First-principles data

We ran DD-r²SCANH on tetragonal Al2Ga3N5 in I-4m2, No. 119 and found that its calculated smallest direct gap is 4.471 eV. Measurements on Al0.4Ga0.6N (alloy, wurtzite, P63mc) find a band gap of 4.22 eV (film, 295 K, optical transmission). We ran r²SCAN+SOC on tetragonal Ga2HgPdLa in I-4m2, No. 119 and found that its density of states within about 0.2 eV of the Fermi level is 0.569 states/eV per atom. When trigonal Ti3Ta3CN2 in P3m1, No. 156 is calculated with PET-OMAD-S (machine-learned potential), the formation energy is -1.1 eV/atom. We ran PET-OMat-S (machine-learned potential) on trigonal Ga5InP4As2 in P3m1, No. 156 and found that its bulk modulus is 65 GPa. We ran r²SCAN+rVV10 on monoclinic MoTiS3Se in Cm, No. 8 (fixed TiZrS3Se cell) and found that its mean distance to the nearest neighbour is 2.432 Å and its mean distance from the Mo site to its 6 nearest neighbours is 2.496 Å. When monoclinic YLaSrF8 in C2, No. 5 is calculated with SCAN (remark: doubtful: it includes the strain energy of another functional's geometry), the formation energy is -4.4 eV/atom. We ran HISS on MgO2 in Pa-3 (-3% biaxial strain in the (001) plane) and found that its calculated smallest direct gap is 8.239 eV, its energy relative to the unstrained cell is 17.82 meV/atom and its mean in-plane stress, positive in tension is -10.78 GPa. In the lab, MgO2 (Pa-3) shows an optical gap of 4.41 eV (nanostructure, UV-Vis absorption). We ran r2SCAN on tetragonal Pd5MnP in P4/mmm, No. 123 and found that its density of states within about 0.2 eV of the Fermi level is 0.259 states/eV per atom, its spin polarisation near the Fermi level is 38.20 % and its largest spin moment on one atom is 4.348 μB. When V8Pd in I4/mmm (at 3 GPa) is calculated with PET-OMAD-S (machine-learned potential), the volume is 13 Å³/atom. When BaMgN4 in C2 is calculated with PBEsol, the density of states within about 0.4 eV of the Fermi level is 0.519 states/eV per atom and the highest zone-centre vibration of the computed cell is 1569 cm⁻¹. We ran r²SCAN+rVV10 on h-BN in P63/mmc (+1% uniaxial strain along [11-20], other dimensions held) and found that its mean distance to the nearest neighbour is 1.448 Å, its shortest distance from N to its first shell of neighbours is 1.448 Å and its longest distance from N to its first shell of neighbours is 1.454 Å. When tetragonal Mo2VNb in P4/mmm, No. 123 is calculated with PBEsol, the bulk modulus is 235 GPa. We ran PBEsol on trigonal Al2Ga3La in P-3m1, No. 164 and found that its bulk modulus is 73 GPa. When rhombohedral PtCu3 in R-3m, No. 166 is calculated with HSE06, the formation energy is -0.1 eV/atom. In the lab, PtCu3 (Pm-3m) shows a formation enthalpy of -43.2 kJ/mol. We ran r²SCAN+rVV10 on trigonal MoW3S3Se5 in P3m1, No. 156 (pressure: 1.5 GPa) and found that its calculated smallest direct gap is 1.024 eV. When trigonal Zr2CN4 in P-3m1, No. 164 is calculated with r2SCAN, the lowest optical phonon at the zone centre (negative if imaginary) is 150.2 cm⁻¹, the mean lattice thermal conductivity at 300 K is 5.548 W/(m K), the lattice thermal conductivity across the c axis at 300 K is 6.074 W/(m K), the lattice thermal conductivity along the c axis at 300 K is 4.496 W/(m K) and the mean lattice thermal conductivity at 300 K with a single isotope of each element is 5.599 W/(m K).